MS2 run on monoclinic NaVSi2O6 (C2/c) finished: cell length a = 9.671 Å, cell length b = 8.699 Å, cell length c = 5.298 Å, interaxial angle β = 107.03 ° [experimental value: a = 9.634, b = 8.741, c = 5.296 Å (on the paper's own axes)]